Computed values

compound, space group, case, functional, remark, result, lab value
Be1 Cd2 Mg3 Se6, "P1, no. 1", -, SevenNet-l3i5 (machine-learned potential), -, volume per atom 26.0 A^3/atom, -
Mg1 S3 Zn2, "Cmc21, no. 36", "neutral O interstitial defect, 48-atom cell, from the pure elements", MACE-MPA-0+D3(BJ) (machine-learned potential), -, defect formation energy -1.06 eV, -
TiPd6Bi, P4/mmm, "neutral Ti vacancy, 32-atom cell", r2SCAN, -, mean outward relaxation of the nearest neighbours around the defect 0.016 Å; maximum displacement of a host atom from its unrelaxed position 0.118 Å, -
Ba1 O8 Si2 U1, "Cmcm, no. 63", "neutral O monovacancy (site 2 of 5), 24-atom cell, from the pure elements", r2SCAN, doubtful: it includes the strain energy of another functional's geometry, defect formation energy 3.91 eV, -
iridium(III) bromide (IrBr3), "C2/m, no. 12", -, r²SCAN+rVV10, -, volume per atom 26.2 A^3/atom, volume 25.96 Å³/atom (diffraction)
Ba5 P4, "Cmce, no. 64", "Cs on the Ba site (14-fold site), 1 in 20", PBEsol, -, substitution energy E_sub 1.60 eV, -
Ag1 Al1, "Fd-3m, no. 227", "(001) surface plane, 4.0 Å film", HSE06, "doubtful: the k-mesh, or the interpolation on it, may be too coarse", work function 4.08 eV, -
F6 In1 Zn1, "R-3, no. 148", "(11-20) surface plane, 7.9 Å film", r2SCAN, -, surface energy 0.59 J m⁻², -